Computed values

compound	space group	functional	remark	result	experimental value
palladium antimonide (PdSb)	#198	r2SCAN	-	ρ_calc 9.52 g/cm³; decomposition energy ΔEd (compound minus competing phases) 238 meV/atom; cohesion energy 3.51 eV atom⁻¹; electronic DOS g(EF) 0.37 per eV per atom	PdSb (sudburyite, P63/mmc): density 9.37 g/cm³
Hf4Ir3	I-43d	PBE	-	mean atomic volume 19.4 A^3/atom	-
Zr₃Pt₄Sb₄	#215	r2SCAN	-	ρ_calc 10.00 g/cm³; decomposition energy ΔEd (compound minus competing phases) 32 meV/atom; cohesion energy 5.53 eV atom⁻¹	-
Zr₃Ti₂Ga₃	#193	r2SCAN	the magnetic order is undecided	magnetic moment 0.22 μB/atom	-
Ac4C2Br5	Immm	r²SCAN+rVV10	-	mean atomic volume 29.6 A^3/atom	-
ThIBr	#194	r²SCAN+rVV10	-	ΔEf -1.43 eV atom⁻¹	-
Cs2Zn3S4	Ibam	r²SCAN+rVV10	-	bulk modulus B0 36 GPa	-
RbLuMg₃Se₅	#160	r²SCAN+rVV10	-	ΔEf -1.65 eV atom⁻¹	-
SrAl2O(BO3)2	R-3c	HSE06	-	mean atomic volume 14.0 A^3/atom	volume 13.76 Å³/atom (diffraction)
LiCoFeO₄	#8	r2SCAN	-	mean atomic volume 9.4 A^3/atom	-
SrYCo₂O₆	#8	r2SCAN	-	mean atomic volume 10.8 A^3/atom	-
ZrNi₃	#166	PBE	-	magnetic moment 0.00 μB/atom	-